According to MACE-MPA-0 (machine-learned potential), CoNi2Si6 in Immm (-0.5% biaxial strain in the (001) plane) has a strain-induced change in total energy of 0.606 meV/atom and a half-trace of the in-plane stress tensor (compression negative) of -1.478 GPa.
At the PBE level, PbGe9 in Imm2 (-4.5% uniaxial strain along [100], other dimensions held) shows a mean nearest-neighbour distance of 2.489 Å, a shortest bond length from Pb to its first coordination sphere of 2.674 Å and a longest center-to-vertex distance in the Pb coordination polyhedron of 2.712 Å.
According to LDA, Na3Au in Fm-3m has a B0 of 29 GPa.
According to PBE, MnFe2Pt in Pmm2 has a volume of 13.4 Å³/atom.
According to PBE, Hf3ZrO8 in Amm2 (-2.4% uniaxial strain along [010]) (remark: doubtful: it includes the strain energy of another functional's geometry) has a strain-induced change in total energy of 10.13 meV/atom.
According to LDA, GaAl3As3Sb in Cm has a volume of 23.8 Å³/atom.
At the HSE06@PBE level, monoclinic selenium in P2_1/c (-1.5% biaxial strain in the (001) plane, other dimensions held) shows a theoretical direct gap Eg,dir of 1.909 eV. As measured, unstrained Se (β, P21/c) has a band gap of 1.74 eV.
According to PBE, Mg2AsI in R3m (at 2 GPa) has a cell length a of 4.394 Å, a c-axis length of 21.68 Å, a volumetric mass density of 3.441 g/cm3 and a mean nearest-neighbour distance of 2.596 Å.
According to revPBE, hafnia in P4_2/nmc (-3.6% biaxial strain in the (100) plane) has a volume of 11.0 Å³/atom. Experiment gives unstrained HfO2 (P21/c) a volume of 11.53 Å³/atom (diffraction).
At the r2SCAN+D3(BJ) level, HCl in I4mm (at 3 GPa) shows a cell length a of 3.549 Å, a c-axis length of 4.869 Å, a volumetric mass density of 1.974 g/cm3 and a mean nearest-neighbour distance of 1.284 Å. In the lab, HCl (β, Fm-3m) at ambient pressure shows a density of 1.47 g/cm³ (107 K).
According to LDA, a freestanding sheet of WTeSe (+1.5% biaxial strain in its plane) has a theoretical direct gap Eg,dir of 1.307 eV.
According to GW (G₀W₀@PBEsol), In2AlBN4 in P3m1 (at 8 GPa) has a theoretical direct gap Eg,dir of 1.628 eV.
According to PBE, Ti4NiP in P4/mcc (+1.5% biaxial strain in the (100) plane) has an average DOS within approximately ±0.4 eV of the Fermi level of 1.044 states/eV per atom.
At the PBE level, CaZnNI in R3m shows an enthalpy of formation of -0.57 eV atom⁻¹.
At the PET-OMat-S (machine-learned potential) level, Fe2Rh3In in P-3m1 (+1% biaxial strain in the (11-20) plane) shows a strain-induced change in total energy of 2.394 meV/atom and a half-trace of the in-plane stress tensor (compression negative) of 2.539 GPa.
According to PBEsol+D3, AuHgPbAs2 in Cm (on the lattice of AuHgPbP2) has an average DOS within approximately ±0.2 eV of the Fermi level of 0.339 states/eV per atom.